First-principles data

Formula	Space group	System	Functional	Remark	Result	experimental value
LiF	-	+1% biaxial strain in the (111) plane, other dimensions held	DFT (PBEsol)	doubtful	electron effective mass 0.78 mₑ	-
rutile GeO2	P42/mnm, tetragonal	+3% biaxial strain in the (001) plane	DFT (PBE)	-	cell volume per atom 10 A^3/atom	unstrained GeO2 (P42/mnm): volume 9.26 Å³/atom (diffraction)
AlN	-	at 4 GPa	DFT (PBEsol)	-	bulk elastic modulus 217 GPa	AlN (wurtzite, P63mc) at ambient pressure: bulk modulus 210 GPa (300 K, adiabatic, derived from single-crystal stiffnesses)
zinc-blende CdTe	F-43m	-	DFT (PBEsol)	-	orientation-averaged phonon thermal conductivity at room temperature 6.366 W m-1 K-1; Tr(κ_L)/3 at room temperature with zero isotopic mass variance 6.529 W m-1 K-1	thermal conductivity 8 W/(m K) (295 K)